DFT results

Formula	Symmetry	Theory	Result	experiment
CsAgPaTe3	P21/m	HSE06	theoretical min. direct gap 1.51 eV	-
trigonal Cs$_3$Mg$_2$HgCl$_9$	P$\bar{3}$m1	HSE06	theoretical min. direct gap 3.45 eV; bandgap calculated with spin–orbit coupling (SOC) 3.34 eV; theoretical direct band gap with SOC 3.40 eV	-
Ba2CdB6O12	R-3	GW (G₀W₀@r2SCAN)	theoretical min. direct gap 7.93 eV; renormalisation factor Z at the valence-band maximum 0.80; spectral weight of the quasiparticle peak at the CBM 0.86; bandgap calculated with spin–orbit coupling (SOC) 7.37 eV; theoretical direct band gap with SOC 7.92 eV	band gap 4.59 eV (powder, UV-vis-NIR diffuse reflectance)
Ra3CaTa2O9	P-3m1	HSE06	theoretical min. direct gap 5.01 eV; bandgap calculated with spin–orbit coupling (SOC) 4.84 eV; theoretical direct band gap with SOC 4.84 eV	-
monoclinic Rb$_3$BiNp$_2$Se$_6$	C2/m	HSE06	theoretical min. direct gap 2.41 eV	-
Cu5ZnO8	F-43m	HSE06	theoretical min. direct gap 2.26 eV	-
rhombohedral NaYS$_2$	R$\bar{3}$m	GW (G₀W₀@r2SCAN)	theoretical min. direct gap 4.91 eV; renormalisation factor Z at the valence-band maximum 0.78; spectral weight of the quasiparticle peak at the CBM 0.81; bandgap calculated with spin–orbit coupling (SOC) 3.98 eV; theoretical direct band gap with SOC 4.88 eV	NaYS2 (R-3m): band gap 4.01 eV (doped, band edge in photoluminescence excitation)
orthorhombic (NH$_4$)$_2$MoS$_4$	Pnma	HSE06	theoretical min. direct gap 2.29 eV; bandgap calculated with spin–orbit coupling (SOC) 2.29 eV	-